## IrMo [No. 187]
RPBE results
volume: 15.1 Å³/atom
expt.: IrMo (Pmma): volume 14.64 Å³/atom (diffraction)

## CdGaCu [No. 47], -2.25% biaxial strain in the (001) plane
PET-MAD-S 1.6 (machine-learned potential) results
E(ε) − E(0): 10.58 meV/atom
⟨σ∥⟩ (tension positive): -4.385 GPa

## ZrHfSnSrO₆ [No. 160], -0.5% biaxial strain in the (0001) plane
PBE results
E(ε) − E(0): 0.700 meV/atom
⟨σ∥⟩ (tension positive): -1.350 GPa

## Se [No. 12]
LDA results
remark: doubtful
DOS within ~0.2 eV of EF: 0.172 states/eV per atom

## Bi2FeAlO6 [R3], +3% biaxial strain in the (0001) plane, other dimensions held
r2SCAN results
remark: not the ground state
mean nearest-neighbour (NN) spacing: 1.997 Å
min. Al–1NN distance: 1.900 Å
distance from aluminum to the furthest atom in its first coordination sphere: 2.031 Å

## Ti₃NbO₈ [No. 186]
MACE-MPA-0 (machine-learned potential) results
total energy with respect to the C2/m structure: 40.31 meV/atom

## Ag2CuSn [Pm], +2.4% biaxial strain in the (001) plane, other dimensions held
PBEsol results
DOS within ~0.2 eV of EF: 0.288 states/eV per atom
⟨σ∥⟩ (tension positive): 4.677 GPa

## Al₂ScGaO₆ [No. 121]
HSE06 results
computed direct band gap: 3.786 eV